r²SCANh run on kawazulite (Te2Bi2Se) finished: calculated E_g^dir = 0.804 eV [lab value: band gap 0.26 eV (tetradymite, rhombohedral, powder, 300 K, diffuse reflectance FT-IR)]
GGA-PBEsol run on rhombohedral Mn1 Ti2 V3 (R-3m) finished: cell volume per atom = 13.8 A^3/atom
r2SCAN meta-GGA run on hexagonal GeC (germanium carbide) (P-6m2) finished: density of states N(E) averaged over approximately E_F ± 0.2 eV = 0.344 states/eV per atom, Fermi-surface average of v_F = 10.39 10⁵ m/s, ΔE relative to R3m = 1349 meV per atom
HSEsol run on Ir2AlGa (Fm-3m), on the lattice of Ir2ZnGa finished: calculated band gap = 0.00 eV
r2SCAN meta-GGA run on monoclinic Br3 Cd3 Sb1 (Pm) finished: cell volume per atom = 36.9 A^3/atom
r2SCAN meta-GGA run on Ruddlesden–Popper Sr3Ti2O7 (I4/mmm), +0.75% shear strain between [100] and [001] finished: strain energy E_s = 0.188 meV per atom, τ = 0.623 GPa
DFT-LDA run on SrCd (Pm-3m) finished: cell volume per atom = 29.7 A^3/atom [lab value: volume 32.07 Å³/atom (diffraction)]
r²SCAN+SOC run on TiMo2Si2C5 (P3m1) finished: formation energy per atom = 0.02 eV per atom
HSEsol run on tetragonal As2 Cr3 O2 Sr2 (I-4m2), (001) in-plane biaxial strain of -2% finished: net spin moment = 0.37 μB/atom
r2SCAN meta-GGA run on Al4PAs3 (Pmm2), -3% uniaxial strain along [001] finished: distance from arsenic to the furthest atom in its first coordination sphere = 2.456 angstrom, mean transverse normal strain = 1.011 %
HSE06 hybrid DFT run on rhombohedral Ca1 Cu4 P2 (R-3m), (0001) in-plane biaxial strain of -0.5% finished: density of states N(E) averaged over approximately E_F ± 0.2 eV = 0.113 states/eV per atom, strain energy E_s = 0.604 meV per atom, half-trace of the in-plane stress tensor (compression negative) = -1.264 GPa
MS0 run on cubic Ca1 Ga2 Mg1 (Fm-3m) finished: cell volume per atom = 21.1 A^3/atom
WC run on triclinic Al1 In1 S2 (P-1) (remark: doubtful: it includes the strain energy of another functional's geometry) finished: formation energy per atom = -0.81 eV per atom
OFR2 run on tetragonal Al7 Au1 Sr2 (P-4m2) finished: formation energy per atom = -0.37 eV per atom
PET-MAD-S 1.6 (machine-learned potential) run on Sn5GeSi3C (Cm), at 1 GPa (remark: without LO-TO splitting) finished: maximum zone-center phonon frequency (no LO-TO splitting) = 568 cm⁻¹
DFT-LDA run on trigonal Pb3 S4 Se2 Sn3 (P3m1) finished: G_VRH = 35.49 GPa, polycrystalline Young's modulus (Hill) = 89.25 GPa, elastic tensor component C11 = 108.2 GPa, elastic tensor component C12 = 30.99 GPa, elastic tensor component C13 = 46.56 GPa, elastic tensor component C33 = 87.11 GPa
r2SCAN meta-GGA run on hexagonal Ag5 Ca1 (P6/mmm) finished: density = 7.724 g/cm3, average nearest-neighbor distance = 2.867 angstrom, unit-cell edge length a = 5.560 angstrom, c-axis lattice parameter = 4.653 angstrom, average first-shell bond length around the Ag site = 2.811 angstrom
HLE16 run on InPO4 (I41/amd) finished: mean electronic dielectric constant ε_∞ = 2.974, long-wavelength refractive index n_∞ averaged over polarisation directions = 1.724, signed birefringence (n_ε − n_ω) = 0.083 [lab value: InPO4 (orthorhombic, Cmcm): refractive index 1.623 (greatest principal value)]
HSE12 run on rhombohedral Hf1 S7 Se1 Sn3 (R3m) finished: calculated E_g^dir = 1.849 eV
r2SCAN meta-GGA run on Li3TaSe2Te2 (Cmm2), +0.75% uniaxial strain along [010] finished: strain energy E_s = 0.073 meV per atom, uniaxial stress (+ tensile, − compressive) = 0.093 GPa
r²SCAN+rVV10 run on Ti2ZnNi3Al2 (P-4m2) finished: cell volume per atom = 12.9 A^3/atom
PET-OMat-S (machine-learned potential) run on orthorhombic In1 P3 S3 Tl4 (Pmm2) finished: cell volume per atom = 29.4 A^3/atom
rev-vdW-DF2 run on trigonal Hf1 Ta2 W3 (P-3m1) (remark: doubtful: it includes the strain energy of another functional's geometry) finished: formation energy per atom = 0.04 eV per atom
DFT-LDA run on monoclinic Sc2Te3 (scandium(III) telluride) (C2/c), under 4 GPa finished: density of states N(E) averaged over approximately E_F ± 0.2 eV = 0.107 states/eV per atom